Compound & Space group & System & Functional & Remark & Result & observed \\
\hline
monoclinic PdPtSi$_2$ & Cc & under biaxial strain of +3% in the (010) plane & GGA-PBE & - & density of electronic states g(E) within roughly 0.4 eV on either side of the Fermi level 0.258 states/eV per atom; E$_{strained}$ − E$_{unstrained}$ 18.64 meV per atom; mean in-plane stress (negative in compression) 6.306 GPa & - \\
W3N8 & Cmmm & +1% biaxial strain in the (100) plane & GGA-PBEsol & - & density of electronic states g(E) within roughly 0.4 eV on either side of the Fermi level 0.791 states/eV per atom & - \\
monoclinic Cr$_3$Te$_4$ & C2/m & FM & r²SCAN & - & density of electronic states g(E) within roughly 0.4 eV on either side of the Fermi level 0.268 states/eV per atom; DOS spin polarization near E$_F$ 90.00 %; largest local magnetic moment (spin contribution) 3.425 μB & Cr3Te4 (monoclinic, C2/m): ordered moment = 2.68 μB (single crystal, for Cr, 3 K, field-dependent magnetization M(H)) \\
hexagonal ordered Hf$_{0.375}$Zr$_{0.625}$N & P$\bar{6}$m2 & +1.5% axial strain in the [0001] direction & DFT-LDA & - & density of electronic states g(E) within roughly 0.4 eV on either side of the Fermi level 0.270 states/eV per atom; E$_{strained}$ − E$_{unstrained}$ 3.893 meV per atom; longitudinal stress in uniaxial tension (+) or compression (−) 7.593 GPa & - \\
MnFe2Ru2Ni7 & Pmmm & - & SCAN & - & density of electronic states g(E) within roughly 0.4 eV on either side of the Fermi level 0.790 states/eV per atom; DOS spin polarization near E$_F$ -3.70 %; largest local magnetic moment (spin contribution) 3.424 μB & - \\
Nb7Co6 & R-3m & - & DFT-LDA & - & density of electronic states g(E) within roughly 0.4 eV on either side of the Fermi level 1.119 states/eV per atom & - \\
Mn$_2$Zr Laves phase & - & FM & GGA-PBEsol & - & density of electronic states g(E) within roughly 0.4 eV on either side of the Fermi level 1.298 states/eV per atom; DOS spin polarization near E$_F$ 11.98 %; largest local magnetic moment (spin contribution) 0.865 μB & - \\
orthorhombic MoNb$_7$N$_8$ & Pmm2 & under biaxial strain of +1.6% in the (010) plane & GGA-PBEsol & - & density of electronic states g(E) within roughly 0.4 eV on either side of the Fermi level 0.255 states/eV per atom; E$_{strained}$ − E$_{unstrained}$ 11.47 meV per atom; mean in-plane stress (negative in compression) 10.98 GPa & - \\
Ca2CdSnH8 & P4mm & - & PBE+D3(BJ) & - & density of electronic states g(E) within roughly 0.4 eV on either side of the Fermi level 0.064 states/eV per atom & - \\
TaNb3Te8 & P3m1 & - & PBE+rVV10L & - & density of electronic states g(E) within roughly 0.4 eV on either side of the Fermi level 0.708 states/eV per atom & - \\
trigonal GaB$_5$N$_5$Sb & P3m1 & - & r2SCAN+rVV10 & - & density of electronic states g(E) within roughly 0.4 eV on either side of the Fermi level 0.258 states/eV per atom & - \\
orthorhombic Co$_2$Si & Pnnm & in the unit cell of Pd$_2$Si & GGA-PBEsol & - & density of electronic states g(E) within roughly 0.4 eV on either side of the Fermi level 1.292 states/eV per atom; DOS spin polarization near E$_F$ -55.41 %; largest local magnetic moment (spin contribution) 1.148 μB & - \\
trigonal Sn$_6$AgInAu$_4$ & P3m1 & - & GGA-PBEsol & - & density of electronic states g(E) within roughly 0.4 eV on either side of the Fermi level 0.426 states/eV per atom & - \\
WSnS4 & Imma & - & GGA-PBEsol & - & density of electronic states g(E) within roughly 0.4 eV on either side of the Fermi level 0.389 states/eV per atom; Hill shear modulus 24.89 GPa; aggregate Young's modulus Y (VRH) 59.84 GPa; Poisson's ratio (Hill) 0.202; v$_L$ (polycrystal) 3.533 km/s; transverse wave speed c$_T$ in a polycrystalline solid 2.159 km/s & - \\
MgCo6Si4Ge2 & P3m1 & - & optB86b-vdW & - & density of electronic states g(E) within roughly 0.4 eV on either side of the Fermi level 0.496 states/eV per atom & - \\
hexagonal SnTiW$_2$S$_8$ & P$\bar{6}$m2 & - & DFT-LDA & - & density of electronic states g(E) within roughly 0.4 eV on either side of the Fermi level 0.230 states/eV per atom & - \\
orthorhombic VTi$_3$O$_8$ & C222 & - & PBEsol+U & doubtful & density of electronic states g(E) within roughly 0.4 eV on either side of the Fermi level 0.194 states/eV per atom; DOS spin polarization near E$_F$ 99.96 % & - \\
CoFe2O4 & Fd-3m & -1% biaxial strain in the (001) plane & GGA-PBEsol & - & density of electronic states g(E) within roughly 0.4 eV on either side of the Fermi level 0.803 states/eV per atom; DOS spin polarization near E$_F$ -92.01 %; largest local magnetic moment (spin contribution) 2.139 μB; E$_{strained}$ − E$_{unstrained}$ 1.402 meV per atom; mean in-plane stress (negative in compression) -2.172 GPa & - \\
rhombohedral CoPd & R$\bar{3}$m & - & AM05 & not the ground state & density of electronic states g(E) within roughly 0.4 eV on either side of the Fermi level 1.497 states/eV per atom; largest local magnetic moment (spin contribution) 1.931 μB & CoPd (phase not stated): ordered moment = 2 μB (for Co, neutron diffraction) \\
tetragonal MnAl & P4/mmm & - & GGA-PBE & not the ground state & density of electronic states g(E) within roughly 0.4 eV on either side of the Fermi level 1.348 states/eV per atom; largest local magnetic moment (spin contribution) 1.659 μB & MnAl (τ, P4/mmm): ordered moment = 1.94 μB (for Mn) \\
trigonal ordered Hf$_{0.5}$Zr$_{0.5}$N & P3m1 & - & GGA-PBEsol & - & density of electronic states g(E) within roughly 0.4 eV on either side of the Fermi level 0.254 states/eV per atom & - \\
Ta3Nb3C2P4 & P-3m1 & - & GGA-PBEsol & - & density of electronic states g(E) within roughly 0.4 eV on either side of the Fermi level 0.673 states/eV per atom & - \\
tetragonal ZnAuMn$_2$ & P4/mmm & - & GGA-PBEsol & - & density of electronic states g(E) within roughly 0.4 eV on either side of the Fermi level 0.664 states/eV per atom; largest local magnetic moment (spin contribution) 3.333 μB & - \\
orthorhombic As$_2$Te & Cmce & P = 6 GPa & r2SCAN+rVV10 & doubtful: the average over energy may be far from the value at the Fermi level itself, and can even change the other way & density of electronic states g(E) within roughly 0.4 eV on either side of the Fermi level 0.361 states/eV per atom & - \\